DFT results

B3Al2P5 (Cm, #8) by DFT-LDA -> calculated widest gap near the Fermi level 0.253 eV, calculated gap between filled and empty levels 0.253 eV
ZnN2H4Se (P21, #4) by hybrid DFT (HSE06) -> calculated widest gap near the Fermi level 3.670 eV, calculated gap between filled and empty levels 3.670 eV
W4S7Se (P3m1), neutral S vacancy (site 5 of 7), 48-atom cell by HSE06@PBE -> calculated widest gap near the Fermi level 0.971 eV, calculated gap between filled and empty levels 0.971 eV
InGaAlN3 (P3m1, #156), neutral V_{In} center (site 2 of 2), 36-atom simulation cell by PW91 (remark: doubtful: the moment doesn't fit the electron count, so bands are partly filled on this k-mesh) -> calculated widest gap near the Fermi level 0.301 eV, calculated gap between filled and empty levels 0.000 eV
rhombohedral lanthanum oxide fluoride, neutral Cu_{i} center, 24-atom simulation cell by hybrid DFT (HSE06) -> calculated widest gap near the Fermi level 2.968 eV, calculated gap between filled and empty levels 1.209 eV, net spin moment of the cell 1 μB, largest spin moment on one atom 0.289 μB
HfZrGe2O8 (I-4) by HSE06@PBE -> calculated widest gap near the Fermi level 5.896 eV, calculated gap between filled and empty levels 5.896 eV
BaPbSSe (R3m, #160), Ca_{Ba} center, 1 out of 7 by HSE06@PBE -> calculated widest gap near the Fermi level 2.266 eV, calculated gap between filled and empty levels 2.266 eV
4H-carborundum, N_{C} center (site 1 of 2), 25% N doping by GFN1-xTB (tight binding) -> calculated widest gap near the Fermi level 1.879 eV, calculated gap between filled and empty levels 0.000 eV [expt.: undoped SiC (4H, P63mc): band gap = 3.3 eV (indirect)]
Mg3Zn4S3Se4 (Imm2) by DFT (r2SCAN) -> calculated widest gap near the Fermi level 2.514 eV, calculated gap between filled and empty levels 2.514 eV
CaPdF6 (R-3) by DFT (PBEsol) -> calculated widest gap near the Fermi level 2.137 eV, calculated gap between filled and empty levels 2.137 eV
SnSi2C3 (Imm2, #44) by HSEsol -> calculated widest gap near the Fermi level 1.810 eV, calculated gap between filled and empty levels 1.810 eV
tetragonal lanthanum orthoniobate, Sn_{Nb} center, 1 out of 4 by HSEsol -> calculated widest gap near the Fermi level 5.093 eV, calculated gap between filled and empty levels 0.000 eV, net spin moment of the cell 1 μB, largest spin moment on one atom 0.139 μB [expt.: undoped LaNbO4 (monoclinic fergusonite, C2/c): band gap = 4.35 eV (powder, UV-vis diffuse reflectance)]